{"formula": "aluminum indium gallium oxide (AlIn5Ga6O18)", "sg": "P1", "xc": "r2SCAN", "average volume per atom [Å³ per atom]": 15.3}
{"formula": "titanium aluminum carbide (Ti3AlC)", "sg": "R-3m", "xc": "PET-OMat-S (machine-learned potential)", "average volume per atom [Å³ per atom]": 14.6}
{"formula": "Sn", "sg": "Pa-3", "expt.": "Sn (I41/amd): volume = 27.05 Å³/atom (diffraction)", "xc": "PBEsol", "average volume per atom [Å³ per atom]": 26.9}
{"formula": "zirconium oxide (Zr5O8)", "sg": "R-3m", "xc": "PBEsol", "average volume per atom [Å³ per atom]": 13.1}
{"formula": "LaNa2SSbTe3", "sg": "Pm", "xc": "PET-OMAD-S (machine-learned potential)", "average volume per atom [Å³ per atom]": 30.3}
{"formula": "cerium platinum boride (CePt3B)", "sg": "Pm-3m", "xc": "PBEsol", "average volume per atom [Å³ per atom]": 16.3}
{"formula": "HfNiAl5 intermetallic", "sg": "P4/mmm", "xc": "PET-OMat-S (machine-learned potential)", "average volume per atom [Å³ per atom]": 16.2}
{"formula": "BaAg2Al intermetallic", "sg": "R-3m", "xc": "PBEsol", "average volume per atom [Å³ per atom]": 25.9}